Calculations on niobium monoboride (space group P6₃/mmc, No. 194) with r²SCAN yield a computed energy gap of 0.00 eV. As measured, NbB (Cmcm) has a band gap of 0 eV (a metal, no gap).

Calculations on scheelite-type calcium molybdenum oxide with HSE yield a computed energy gap of 5.07 eV. In the lab, it shows a band gap of 4.76 eV (single crystal, optical absorption edge).

With HSE, we obtain for langasite-type Ba₃Zn₃(TeO₆)(PO₄)₂ a computed energy gap of 5.05 eV.

Calculations on CdZn₁₅Ge₁₆O₄₈ (space group R3, No. 146) with r2SCANh yield a computed energy gap of 4.18 eV.

Calculations on ZnHfF₆ (space group R3̄, No. 148) with DD-r2SCANH with spin-orbit coupling yield a computed energy gap of 12.17 eV.

Calculations on Ta₉VO₂₅ (space group I4̄, No. 82) with an optimally tuned hybrid with spin-orbit coupling yield a computed energy gap of 4.63 eV.

With DD-RSH-CAM with spin-orbit coupling, we obtain for Ba₂MgO₃ (space group C2/c, No. 15) a computed energy gap of 6.49 eV.

With HSE, we obtain for silver(I) sulfide (space group Cmcm, No. 63) a computed energy gap of 1.69 eV. When Ag2S (α, monoclinic) is measured, the band gap is 1.0 eV (298 K, approximate).

Calculations on Nb₃AlC (space group Pm3̄m, No. 221) with r²SCAN yield a computed energy gap of 0.00 eV.

With r2SCAN+rVV10, we obtain for PrAsTe (space group Pnma, No. 62) (remark: 4f levels left out) a computed energy gap of 0.24 eV.

Calculations on LaFe₂Ge₂ (space group I4/mmm, No. 139) with GGA-PBEsol yield a computed energy gap of 0.00 eV. In the lab, it shows a band gap of 0 eV (a metal, no gap).

With HSE, we obtain for GeCl2F2 (space group C2/c) a computed energy gap of 6.14 eV.

Calculations on PdAuPb (space group Cmcm, No. 63) with r²SCAN yield a computed energy gap of 0.00 eV.

Calculations on BaSn2Cl6 (space group C2/m) with HSE06+D3 yield a computed energy gap of 3.91 eV.

Calculations on Na₂Zn₂S₃ (space group C2/c, No. 15) with HSE yield a computed energy gap of 3.40 eV. Measurements on it find a band gap of 3.6 eV (powder, diffuse reflectance).

With HSE, we obtain for Sc2SnTe4 (space group Pnma) a computed energy gap of 1.08 eV.

Calculations on Gd₃RuO₇ (space group Cmc2₁, No. 36) with HSE yield a computed energy gap of 2.16 eV.

With HSE, we obtain for In₈Cr(PF₆)₇F₆ (space group P1, No. 1) a computed energy gap of 1.98 eV.

With HSE, we obtain for AgAsSe (space group Pnma, No. 62) a computed energy gap of 0.05 eV.

With r2SCAN+rVV10, we obtain for Na₂MgCl₄ (space group Pbam, No. 55) a computed energy gap of 5.77 eV.

Calculations on Gd₁₂Ta₃VO₂₈ (space group C2/m, No. 12) with r²SCAN yield a computed energy gap of 2.00 eV.

Calculations on double perovskite NaLa₂RuO₆ with HSE yield a computed energy gap of 2.73 eV.

With r²SCAN, we obtain for Hf2ZnB2 (space group Cmmm) a computed energy gap of 0.00 eV.

With G0W0 with spin-orbit coupling, we obtain for Tl₂PbHfSe₄ (space group C2/c, No. 15) a computed energy gap of 1.06 eV.